Computed values

With DFT (r2SCAN), we obtain for Ag2CrO4 (Pnma) a calculated least direct gap of 1.50 eV.

As measured, RhGe (Pnma) has a formation enthalpy of -113.8 kJ/mol (direct synthesis calorimetry). With RPA, we obtain for B31 rhodium germanide (on the r2SCAN structure) a formation energy of -0.53 eV/atom.